First-principles data

| compound | space group | system | theory | remark | result | measured |
|---|---|---|---|---|---|---|
| NbIr | Pmma | - | PET-OMAD-S (machine-learned potential) | - | volume 15.6 Å^3/atom | NbIr (P4/mmm): volume 15.66 Å³/atom (diffraction) |
| β-InSe | P63/mmc | sheet, 1 layer | HSE06@PBE | - | ionization potential 6.38 eV | - |
| Ti8Al2CN5 | P-3m1 | Zn substituting for Al, 16.7% Zn | HSEsol | - | electronic density of states near the Fermi level (within about 0.4 eV) 0.273 states/eV per atom | - |
| Mg2SbPO6 | Cmcm | - | SOGGA11 | - | volume 13.6 Å^3/atom | - |
| Y6CuBi2 | P31m | neutral Bi-on-Y antisite (11-fold site), 27-atom cell, from the pure elements | r²SCAN | - | E_form 0.56 eV | - |
| CsTaSBr4 | C2 | (100) surface, 16.9 Å film | vdW-DF-cx | - | conduction band minimum below the vacuum level 4.62 eV | - |
| Nb2BAs (11-20) | P6_3/mmc | 6.7-Å-thick slab | HSE | doubtful: it includes the strain energy of another functional's geometry | surface energy γ 2.89 J m⁻² | - |
| ZrNbMn2 | P4/mmm | - | optPBE-vdW | doubtful: it includes the strain energy of another functional's geometry | ΔHf -0.13 eV/atom | - |